First-principles data

PBE gives the (1 1 1) facet of gamma-FeSi₂ (12.4 Å film) a density of states within about 0.2 eV of the Fermi level of 0.811 states/eV per atom and a largest spin moment on one atom of 0.002 μB.
PBEsol gives the (1 1 0) facet of AlSc₄N₅ (I4/mmm, tetragonal) (8.8 Å film) a mean distance to the nearest neighbour of 2.108 Å, a distance between the film's outermost nuclei of 6.631 Å and a shortest distance between two atoms of 1.985 Å.
LDA predicts that NiAs-type MgTe has an energy of formation of -0.81 eV per atom. In experiments on MgTe (P63mc), the formation enthalpy is -208 kJ/mol, or -1.08 eV/atom (powder, tabulated experimental enthalpy).
r2SCAN+rVV10 gives a free-standing 2D crystal of Sc₂Ge₂S₅ (P3̄m1, trigonal) (1 layer) a cleavage energy of 0.28 J/m².
PBE gives the (0 1 0) facet of Ni₃PdSi₄ (P2₁/m, monoclinic) (5.1 Å film) a density of states within about 0.2 eV of the Fermi level of 0.482 states/eV per atom.
HSE06@PBE predicts that the (100) surface of MgSiO3 (C2/m) (15.5 Å film) has a calculated smallest direct gap of 5.127 eV. Measurements on bulk MgSiO3 (enstatite, Pbca) find a band gap of 8.8 eV (300 K, normal-incidence specular reflectance).
rSCAN predicts that the (112̄0) facet of YNaS₂ (R3̄m, rhombohedral) (9.8 Å film) (remark: doubtful: it includes the strain energy of another functional's geometry) has a surface energy of 0.97 J/m².
LDA gives Zn6S5Se (Cm) a calculated widest gap near the Fermi level of 1.429 eV and a calculated gap between filled and empty levels of 1.429 eV.
LDA predicts that a sheet of BiI3 has a mean in-plane Young's modulus of the sheet of 14.24 N/m.
non-SCC DFTB+LJ (tight binding) predicts that a free-standing 2D crystal of 3R-MoS₂ (R3m, rhombohedral) (4 layers) has a calculated band gap of 1.86 eV.
r2SCAN+D3(BJ) predicts that Sb_Si in GeSiO₄ (C222₁, orthorhombic) (1 in 4) has a net spin moment of the cell of 1 μB and a largest spin moment on one atom of 0.229 μB.
PBE predicts that the (0 1 0) facet of Ru₂RbGe₂ (Fddd, orthorhombic) (5.3 Å film) has a density of states within about 0.2 eV of the Fermi level of 1.027 states/eV per atom.
PBEsol gives the (0 1 0) facet of Nb₃TaAsP₃ (Cm, monoclinic) (5.0 Å film) a work function of 4.42 eV.
PBEsol predicts that the (1 0 0) facet of CoMo₂S₄ (C2/m, monoclinic) (11.0 Å film) has a surface energy of 2.64 J/m².
PBEsol predicts that Ta₂ScYO₈ (P2, monoclinic) (remark: doubtful) has a mean electron mass of 1.71 electron masses.
LDA gives Sn_Al (site 1 of 3) in Al₃InO₆ (R3, rhombohedral) (1 in 12) a calculated widest gap near the Fermi level of 3.224 eV and a calculated gap between filled and empty levels of 0.000 eV.
PBEsol predicts that the (1 1 0) facet of NbVO₄ (I4₁md, tetragonal) (7.0 Å film) (remark: doubtful) has a surface energy of 1.02 J/m².
HSE06@PBE predicts that the (1 1 0) facet of 3C-SiC (14.0 Å film, hydrogen-capped) has an electron affinity of 3.03 eV.
rev-vdW-DF2 predicts that a sheet of 1T-PtSe2 (P-3m1) (1 layer) has an ionization potential of 5.86 eV.
SCAN gives the (100) surface of ZrSiSe (P4/nmm) (5.4 Å film) a calculated band gap of 0.00 eV.
PBE predicts that the (110) surface of zinc-blende GaN (F-43m) (9.6 Å film) has a surface energy of 1.70 J/m².
PBEsol+D3(BJ) gives Ga₂TeSe (R3m, rhombohedral) (remark: doubtful: it includes the strain energy of another functional's geometry) an energy of formation of -0.35 eV per atom.
HSE06 gives Al₄CdZnO₈ (F4̄3m, cubic) (remark: doubtful: it includes the strain energy of another functional's geometry) an energy of mixing from CdAl2O4 and ZnAl2O4 in the Fd-3m structure of 16.66 meV/atom.
PBE predicts that a (001)-cut slab of KF (about 14 Å thick, with Rb for the outermost K) has an ionization potential of 5.41 eV.
PBE+D3(BJ) predicts that Bi_Te (6-fold site) in Bi2Te3-type In₂Te₃ (8.33% Bi) has a density of states within about 0.4 eV of the Fermi level of 0.402 states/eV per atom.
GFN1-xTB (tight binding) predicts that Sn₃CSi₁₂ (I4̄m2, tetragonal) has an energy of mixing from SnSi3 and CSi3 in the P-4m2 structure of 63.48 meV/atom.
PBE+D3(BJ) gives S substituting for Te (site 2 of 3) in Sc2TeSe (P3m1) (1 in 9) a lattice constant a of 3.842 Å, a lattice constant c of 22.03 Å, a mean distance from the doped site to its 6 nearest neighbours of 2.617 Å and a change in volume per atom of -1.673 %.
PBE predicts that a free-standing 2D crystal of CrSnTe₃ has a hole mass (harmonic mean over directions) of 0.233 m_e and a largest spin moment on one atom of 2.864 μB.
PBEsol predicts that the (0 0 1) facet of sanmartinite (WZnO₄) (5.0 Å film) (remark: doubtful: it includes the strain energy of another functional's geometry) has a surface energy of 0.80 J/m².
r²SCAN gives a neutral Ta vacancy in HfTa2NbC4 (C2/m) (32-atom cell) a mean outward shift of the defect site's first shell of neighbours of 0.083 Å and a largest shift of a host atom of 0.128 Å.
PBEsol predicts that the (1 0 0) facet of Al₃Ga₂Sb₅ (C2, monoclinic) (9.7 Å film) has an electron affinity of 4.11 eV.
SCAN gives SnAgLi₂ (F4̄3m, cubic) a density of states within about 0.4 eV of the Fermi level of 0.255 states/eV per atom.